Calculated properties

With HSE12s+SOC, we obtain for La2Ru4ZnSi3 (P-4m2) a D(E) averaged from about 0.2 eV below to about 0.2 eV above E_F of 0.332 states/eV per atom.
Calculations on Zr6ZnP2 (P-62m) with DFT-HSE06 yield a D(E) averaged from about 0.2 eV below to about 0.2 eV above E_F of 0.497 states/eV per atom.
With DFT (LDA), we obtain for ScSn2 (Cmcm) a D(E) averaged from about 0.2 eV below to about 0.2 eV above E_F of 0.484 states/eV per atom, a Voigt–Reuss–Hill shear modulus of 46.09 GPa, an isotropic Young's modulus in the Voigt–Reuss–Hill (VRH) scheme of 114.9 GPa, a Poisson's ratio (Hill) of 0.247, a longitudinal wave velocity of the polycrystalline aggregate of 4.403 km s⁻¹ and an aggregate shear-wave velocity V_S of 2.553 km s⁻¹.
With DFT-HSE06, we obtain for fcc Ir (Fm-3m, cubic) ((111) biaxial strain, ε = +0.8%) a D(E) averaged from about 0.2 eV below to about 0.2 eV above E_F of 0.729 states/eV per atom and an average v_F of 9.438 10⁵ m/s.
Calculations on tetragonal Hf5W (P4/mmm, tetragonal) with r2SCAN+SOC yield a D(E) averaged from about 0.2 eV below to about 0.2 eV above E_F of 1.416 states/eV per atom.
With DFT-r2SCAN, we obtain for tetragonal Hf2MoPt (P4/mmm, tetragonal) a D(E) averaged from about 0.2 eV below to about 0.2 eV above E_F of 0.668 states/eV per atom, an average v_F of 4.260 10⁵ m/s, an intraband plasma frequency ω_p (isotropic average) of 4.955 eV, an in-plane Drude plasma frequency of 5.296 eV, a c-axis unscreened plasma energy of 4.191 eV and a bulk resistivity × MFP, directional mean of 11.60 10⁻¹⁶ Ω m².
Calculations on cubic YRu (Pm-3m, cubic) with rev-vdW-DF2 yield a D(E) averaged from about 0.2 eV below to about 0.2 eV above E_F of 0.875 states/eV per atom, an average v_F of 5.526 10⁵ m/s, a Voigt–Reuss–Hill shear modulus of 51.01 GPa, an isotropic Young's modulus in the Voigt–Reuss–Hill (VRH) scheme of 134.1 GPa, an elastic stiffness constant C11 of 216.2 GPa and an elastic stiffness constant C12 of 72.53 GPa.
Calculations on trigonal Ge4PbC3 (P3m1, trigonal) (with the lattice vectors of Ge4SnC3) with HISS+SOC (remark: doubtful) yield a D(E) averaged from about 0.2 eV below to about 0.2 eV above E_F of 0.088 states/eV per atom.
With TASK, we obtain for TaCo2Al (Fm-3m) (-2.25% biaxial strain in the (001) plane, other dimensions held) a D(E) averaged from about 0.2 eV below to about 0.2 eV above E_F of 0.189 states/eV per atom, an average v_F of 5.088 10⁵ m/s, a spin polarization P close to the Fermi level of 99.97 % and a largest on-site spin moment of 1.208 μ_B. In the lab, unstrained TaCo2Al (Fm-3m) shows an ordered moment of 0.75 μB (for Co).
Calculations on hexagonal Li5Pt (P-62m, hexagonal) with DFT-HSE06 yield a D(E) averaged from about 0.2 eV below to about 0.2 eV above E_F of 0.239 states/eV per atom.
Calculations on AuAg2 (C2/m) (-2.25% biaxial strain in the (001) plane) with OFR2 yield a D(E) averaged from about 0.2 eV below to about 0.2 eV above E_F of 0.255 states/eV per atom, a strain energy of 9.086 meV atom⁻¹ and a direction-averaged in-plane stress σ_ip (positive for tension) of -4.012 GPa.
With DFT (LDA), we obtain for trigonal CaSc2Te3 (P-3m1, trigonal) (with the lattice vectors of CaY2Te3) a D(E) averaged from about 0.2 eV below to about 0.2 eV above E_F of 0.502 states/eV per atom.
Calculations on cubic FeSi (Pm-3m, cubic) ((110) biaxial strain, ε = +1%) with TM (remark: doubtful: the average over energy may be far from the value at the Fermi level itself, and can even change the other way) yield a D(E) averaged from about 0.2 eV below to about 0.2 eV above E_F of 0.287 states/eV per atom.
Calculations on AlB2-type CrB2 (P6/mmm) (+1.5% biaxial strain in the (11-20) plane) with DFT-r2SCAN yield a D(E) averaged from about 0.2 eV below to about 0.2 eV above E_F of 0.386 states/eV per atom, an average v_F of 3.316 10⁵ m/s, a spin polarization P close to the Fermi level of 65.39 %, a largest on-site spin moment of 2.149 μ_B, a strain energy of 5.800 meV atom⁻¹ and a direction-averaged in-plane stress σ_ip (positive for tension) of 7.793 GPa. When unstrained CrB2 (hexagonal C32 (AlB2-type), P6/mmm) is measured, the ordered moment is 0.5 μB (single crystal, for Cr, neutron scattering).
With DFT (LDA), we obtain for hexagonal Sc3C (P6_3/mcm, hexagonal) (with the lattice vectors of Sc3O) a D(E) averaged from about 0.2 eV below to about 0.2 eV above E_F of 1.528 states/eV per atom.
Calculations on tetragonal ScNb2Si (P4/mmm, tetragonal) (with the lattice vectors of ScNb2Al) with optB86b-vdW yield a D(E) averaged from about 0.2 eV below to about 0.2 eV above E_F of 0.867 states/eV per atom.
Calculations on HfZrMo4 (F-43m) with DFT-r2SCAN yield a D(E) averaged from about 0.2 eV below to about 0.2 eV above E_F of 0.502 states/eV per atom.
With r2SCAN+SOC, we obtain for trigonal Ga3PAsSb (P3m1, trigonal) a D(E) averaged from about 0.2 eV below to about 0.2 eV above E_F of 0.013 states/eV per atom.
Calculations on orthorhombic MoRh2Cu (Pmmm, orthorhombic) with HISS yield a D(E) averaged from about 0.2 eV below to about 0.2 eV above E_F of 0.386 states/eV per atom and an average v_F of 7.856 10⁵ m/s.
Calculations on monoclinic CsAuF5 (C2/m, monoclinic) with DFT-PBEsol yield a D(E) averaged from about 0.2 eV below to about 0.2 eV above E_F of 0.059 states/eV per atom, a Voigt–Reuss–Hill shear modulus of 9.35 GPa, an isotropic Young's modulus in the Voigt–Reuss–Hill (VRH) scheme of 23.86 GPa, a Poisson's ratio (Hill) of 0.276, a longitudinal wave velocity of the polycrystalline aggregate of 2.364 km s⁻¹ and an aggregate shear-wave velocity V_S of 1.314 km s⁻¹.
Calculations on α-Sn (Fd-3m, cubic) ((001) biaxial strain, ε = -2.4%) with TM yield a D(E) averaged from about 0.2 eV below to about 0.2 eV above E_F of 0.041 states/eV per atom, a strain energy of 10.26 meV atom⁻¹ and a direction-averaged in-plane stress σ_ip (positive for tension) of -1.824 GPa.
With DFT-r2SCAN, we obtain for Nb2IrPt5 (I4/mmm) (-3% uniaxial strain along [100], other dimensions held) a D(E) averaged from about 0.2 eV below to about 0.2 eV above E_F of 0.874 states/eV per atom, a strain energy of 22.08 meV atom⁻¹ and a uniaxial stress σ (positive in tension) of -16.09 GPa.
With DFT-PBEsol, we obtain for SrCu2Ga (R-3m) a D(E) averaged from about 0.2 eV below to about 0.2 eV above E_F of 0.476 states/eV per atom, an average v_F of 6.280 10⁵ m/s, an intraband plasma frequency ω_p (isotropic average) of 5.787 eV, an in-plane Drude plasma frequency of 6.774 eV, a c-axis unscreened plasma energy of 2.943 eV and a bulk resistivity × MFP, directional mean of 12.06 10⁻¹⁶ Ω m².
Calculations on orthorhombic ordered W0.5Mo0.5Ru2Rh (Amm2, orthorhombic) (with the lattice vectors of WMoRu4Ag2) with DFT (LDA) yield a D(E) averaged from about 0.2 eV below to about 0.2 eV above E_F of 0.695 states/eV per atom.
With HSE12s, we obtain for Ti4PdAg3 (P4/mmm) (on the lattice of Sc4PdAg3) a D(E) averaged from about 0.2 eV below to about 0.2 eV above E_F of 0.483 states/eV per atom, a spin polarization P close to the Fermi level of -9.08 % and a largest on-site spin moment of 1.437 μ_B.
Calculations on cubic Ti3SiC (Pm-3m, cubic) (with the lattice vectors of Ti3GaC) with DFT (LDA) yield a D(E) averaged from about 0.2 eV below to about 0.2 eV above E_F of 1.048 states/eV per atom.
With DFT-r2SCAN, we obtain for tetragonal BaCuSn3 (I4mm, tetragonal) ((100) biaxial strain, ε = -1%) a D(E) averaged from about 0.2 eV below to about 0.2 eV above E_F of 0.244 states/eV per atom, a strain energy of 1.288 meV atom⁻¹ and a direction-averaged in-plane stress σ_ip (positive for tension) of -0.691 GPa.
With WC, we obtain for trigonal Si3C (P3m1, trigonal) (P = 5 GPa) a D(E) averaged from about 0.2 eV below to about 0.2 eV above E_F of 0.266 states/eV per atom and an average v_F of 6.133 10⁵ m/s.
Calculations on rhombohedral LaCu2Si (R-3m, rhombohedral) with HISS yield a D(E) averaged from about 0.2 eV below to about 0.2 eV above E_F of 0.493 states/eV per atom, an average v_F of 5.469 10⁵ m/s, a Voigt–Reuss–Hill shear modulus of 43.42 GPa, an isotropic Young's modulus in the Voigt–Reuss–Hill (VRH) scheme of 112.2 GPa, an elastic stiffness constant C11 of 186.8 GPa and an elastic stiffness constant C12 of 57.27 GPa.
With LAK, we obtain for tetragonal Ti2ZnGa (I4/mmm, tetragonal) (with the lattice vectors of Ti2ZnSn) a D(E) averaged from about 0.2 eV below to about 0.2 eV above E_F of 0.966 states/eV per atom and an average v_F of 3.277 10⁵ m/s.
With r2SCAN+SOC, we obtain for rhombohedral Zr4N3 (R-3m, rhombohedral) (with the lattice vectors of Ti4N3) a D(E) averaged from about 0.2 eV below to about 0.2 eV above E_F of 0.449 states/eV per atom.
With TM, we obtain for tetragonal TiHf2CN2 (I4mm, tetragonal) a D(E) averaged from about 0.2 eV below to about 0.2 eV above E_F of 0.314 states/eV per atom.